Simulation summary

According to DFT-PBE, rhombohedral SSe2Te2Zn5 (space group #160) (-1.2% uniaxial strain parallel to [11-20]) has an a-axis length of 4.150 Å, a c-axis length of 50.87 Å, a density of 5.111 g/cm3, an average nearest-neighbor distance of 2.479 Å, a shortest Te nearest-neighbour distance of 2.598 Å and a first-shell Te bond distance (max.) of 2.667 Å.

Experiment gives InS2Tl (P63/mmc) a = 3.83, c = 14.88 Å (X-ray diffraction). According to DFT-PBEsol, InS2Tl-III has an a-axis length of 3.833 Å, a c-axis length of 14.67 Å, a density of 6.822 g/cm3 and an average nearest-neighbor distance of 2.765 Å.